Within r2SCAN+U, La2ZnCoO6 in #148 is found to have a largest atomic moment of 1.07 μB, a magnetisation of 0.00 T and a lead of parallel spins over the best other order of -3 meV per magnetic atom.

Within r²SCAN, Hf2TiSb in Cmcm is found to have a largest atomic moment of 0.98 μB, a magnetisation of 0.18 T, a size of the spin polarisation at Fermi level of 13 % and a lead of parallel spins over the best other order of 4 meV per magnetic atom.

Within r²SCAN, Cs2Au in #225 is found to have a largest atomic moment of 0.06 μB, a magnetisation of 0.05 T, a size of the spin polarisation at Fermi level of 21 % and a lead of parallel spins over the best other order of 26 meV per magnetic atom.

Experimentally, TlCrO3 (Pnma) has an ordered moment of 2.46 μB (for Cr, at 1.5 K, by neutron diffraction, on a polycrystal). Within r2SCAN+U+rVV10, TlCrO3 in #161 is found to have a largest atomic moment of 2.39 μB, a magnetisation of 0.00 T and a lead of parallel spins over the best other order of -28 meV per magnetic atom.

CuCrF6 in #2 was studied in HSE06, where its largest atomic moment equals 1.62 μB and its magnetisation equals 0.34 T.

As measured, KMnSb (P4/nmm) has an ordered moment of 4.1 μB (powder, for Mn, 11 K, neutron diffraction). KMnSb in P4/nmm was studied in r2SCAN+rVV10, where its largest atomic moment equals 4.25 μB, its magnetisation equals 0.00 T and its lead of parallel spins over the best other order equals -285 meV per magnetic atom.

Within r2SCAN+rVV10, Li2MnAgB4 in #187 (remark: the magnetic order is undecided) is found to have a largest atomic moment of 2.72 μB, a magnetisation of 0.38 T, a size of the spin polarisation at Fermi level of 30 % and a lead of parallel spins over the best other order of -0.1 meV per magnetic atom.

LiNi3O4 in #139 was studied in r2SCAN+U (remark: the magnetic order is undecided), where its largest atomic moment equals 1.65 μB, its magnetisation equals 0.00 T, its size of the spin polarisation at Fermi level equals 0.0 % and its lead of parallel spins over the best other order equals -11 meV per magnetic atom.

Within r2SCAN+rVV10, Ba2ZnH2 in #139 is found to have a largest atomic moment of 0.21 μB, a magnetisation of 0.00 T, a size of the spin polarisation at Fermi level of 0.0 % and a lead of parallel spins over the best other order of -45 meV per magnetic atom.

Mn2SnS3 in P-3m1 was studied in r2SCAN+rVV10, where its largest atomic moment equals 4.32 μB, its magnetisation equals 0.00 T and its lead of parallel spins over the best other order equals -53 meV per magnetic atom.

LiCrSnSe4 in #10 was studied in r2SCAN+rVV10, where its largest atomic moment equals 2.91 μB, its magnetisation equals 0.00 T and its lead of parallel spins over the best other order equals -22 meV per magnetic atom.

Fe2InO4 in #12 was studied in r²SCAN, where its largest atomic moment equals 3.49 μB, its magnetisation equals 0.00 T and its lead of parallel spins over the best other order equals -89 meV per magnetic atom.

ScTh2Te4 in #12 was studied in r2SCAN+rVV10, where its largest atomic moment equals 0.21 μB, its magnetisation equals 0.05 T, its size of the spin polarisation at Fermi level equals 47 % and its lead of parallel spins over the best other order equals 14 meV per magnetic atom.

UTc2 in #166 was studied in r²SCAN, where its largest atomic moment equals 1.67 μB, its magnetisation equals 0.28 T, its size of the spin polarisation at Fermi level equals 35 % and its lead of parallel spins over the best other order equals 28 meV per magnetic atom.

PaN2 in #225 was studied in r²SCAN, where its largest atomic moment equals 0.34 μB, its magnetisation equals 0.21 T, its size of the spin polarisation at Fermi level equals 2 % and its lead of parallel spins over the best other order equals 4 meV per magnetic atom.

Within r²SCAN, Sc3ZrSb2 in #139 (remark: the magnetic order is undecided) is found to have a largest atomic moment of 0.29 μB, a magnetisation of 0.03 T, a size of the spin polarisation at Fermi level of 2 % and a lead of parallel spins over the best other order of 0.0 meV per magnetic atom.